| Crystal | System | observed | Method | Cell length a [Å] | Volumetric mass density [g/cm^3] | Mean nearest-neighbour (NN) spacing [Å] | Shortest Ir–neighbor distance in the first coordination shell [Å] | Distance from Ir to its farthest first-shell neighbor [Å] | out-of-plane strain ε_⊥ for the (111) orientation [%] |
|---|---|---|---|---|---|---|---|---|---|
| Bi2Ir2O7 pyrochlore | +1.5% equibiaxial strain in (111) | unstrained Bi2Ir2O7 (cubic pyrochlore, Fd-3m): a = 10.325 Å (powder, quoted from earlier report) | r2SCAN meta-GGA | 10.42 | 10.74 | 2.084 | 2.007 | 2.038 | -1.293 |